{"formula": "AgAuLa2Mg4", "sg": "Amm2, #38", "case": "Amm2 order with 67% unlike pairs", "xc": "WC", "density of electronic states g(E) within roughly 0.4 eV on either side of the Fermi level [states/eV per atom]": 0.653}
{"formula": "C22H12N2O2S", "sg": "P-1, #2", "case": "at 1 GPa", "xc": "HSE06+D3(BJ)", "computed lowest direct bandgap [eV]": 1.407}
{"formula": "Ni4Si", "sg": "P4/nmm, #129", "case": "on the lattice of Pt4Si", "xc": "DFT (r2SCAN)", "magnetic moment per atom [μ_B/atom]": 0.32}
{"formula": "Ga3Ca2Sr2GeN4", "sg": "Pm, #6", "xc": "DFT (PBEsol)", "formation energy per atom [eV atom⁻¹]": -0.72}
{"formula": "GaNiIrMg", "sg": "F-43m, #216", "xc": "r2SCAN-L", "V/N [Å^3/atom]": 13.6}
{"formula": "FeCo7", "sg": "Imm2, #44", "xc": "MACE-MPA-0 (machine-learned potential)", "formation energy per atom [eV atom⁻¹]": 0.01}
{"formula": "CdHfN2", "sg": "P3m1", "xc": "PET-OMAD-S+D3(BJ) (machine-learned potential)", "modulus of rigidity (Hill average) [GPa]": 43.74, "E_VRH [GPa]": 121.7, "stiffness matrix element C11 [GPa]": 328.4, "stiffness matrix element C12 [GPa]": 120.2, "stiffness matrix element C13 [GPa]": 107.3, "stiffness matrix element C33 [GPa]": 356.2}
{"formula": "Ti3Ir", "sg": "P4/mmm", "xc": "hybrid DFT (HSE06)", "computed bandgap energy [eV]": 0.00, "observed": "Ti3Ir (A15, Pm-3n): band gap = 0 eV (a metal, no gap)"}
{"formula": "double perovskite La2MgGeO6", "xc": "hybrid DFT (HSE06)", "lattice parameter a [angstrom]": 5.515, "cell parameter along the c axis [angstrom]": 13.29, "density [g cm⁻³]": 6.699, "mean distance to the closest neighbouring atom [angstrom]": 2.013}
{"formula": "MoAs2", "sg": "Cmc21", "case": "+2% biaxial strain in the (001) plane", "xc": "SCAN", "computed bandgap energy [eV]": 0.00, "observed": "unstrained MoAs2 (C2/m): band gap = 0 eV (a metal, no gap)"}
{"formula": "gamma′-Co3Ti", "case": "+1.5% uniaxial strain along [111]", "xc": "DFT (r2SCAN)", "remark": "doubtful", "magnetic moment per atom [μ_B/atom]": 0.70}
{"formula": "HgCuLuAs2", "sg": "P3m1, #156", "xc": "PET-MAD-S 1.6 (machine-learned potential)", "V/N [Å^3/atom]": 21.9}
{"formula": "C8H14O6S2", "sg": "P-1", "xc": "HSE06+D3", "V/N [Å^3/atom]": 9.1, "observed": "volume = 9.25 Å³/atom (120 K, diffraction)"}
{"formula": "In3CuAl3Ge2", "sg": "P-62m", "xc": "DFT (r2SCAN)", "lattice parameter a [angstrom]": 6.904, "cell parameter along the c axis [angstrom]": 4.194, "density [g cm⁻³]": 6.083, "mean distance to the closest neighbouring atom [angstrom]": 2.674}
{"formula": "Ga2PdPtV2", "sg": "P-6m2, #187", "xc": "SevenNet-l3i5 (machine-learned potential)", "remark": "not the ground state", "bulk modulus [GPa]": 185}
{"formula": "InTi4N2S", "sg": "P-6m2, #187", "xc": "HSEsol", "frequency of the lowest Γ-point optical mode (negative values denote imaginary frequencies) [cm-1]": 84.50}
{"formula": "CuAg2NTe4", "sg": "P-421m, #113", "xc": "HSEsol", "density of electronic states g(E) within roughly 0.4 eV on either side of the Fermi level [states/eV per atom]": 0.268}
{"formula": "PdAg", "sg": "Fd-3m", "xc": "DFT (r2SCAN)", "density of electronic states g(E) within roughly 0.2 eV on either side of the Fermi level [states/eV per atom]": 0.515}
{"formula": "AgRh2Ge", "sg": "Fm-3m, #225", "xc": "hybrid DFT (HSE06)", "bulk modulus [GPa]": 203}
{"formula": "Mn2Zr2CSn2", "sg": "I4/mmm, #139", "xc": "DFT (PBEsol)", "magnetic moment per atom [μ_B/atom]": 0.82}
{"formula": "Fe5Ni6Ge", "sg": "C2/m", "xc": "r2SCAN+rVV10", "density of electronic states g(E) within roughly 0.4 eV on either side of the Fermi level [states/eV per atom]": 0.598, "electron spin polarization in an energy window around E_F [%]": -49.61, "max. atomic spin moment m_s [Bohr magnetons]": 3.025}
{"formula": "MnGeCl4", "sg": "C2/m, #12", "xc": "hybrid DFT (HSE06)", "computed bandgap energy [eV]": 3.98}
{"formula": "C10H12N4O5S", "sg": "P1, #1", "xc": "HSE06+D3", "lattice parameter a [angstrom]": 5.198, "lattice parameter b [angstrom]": 7.149, "cell parameter along the c axis [angstrom]": 8.833, "density [g cm⁻³]": 1.669, "mean distance to the closest neighbouring atom [angstrom]": 1.154, "observed": "a = 5.235, b = 7.186, c = 8.997 Å (293 K, X-ray diffraction, on the paper's own axes)"}
{"formula": "In3Ba", "sg": "Pm-3m, #221", "xc": "DFT-LDA", "remark": "doubtful", "average Fermi velocity [10⁵ m/s]": 6.803}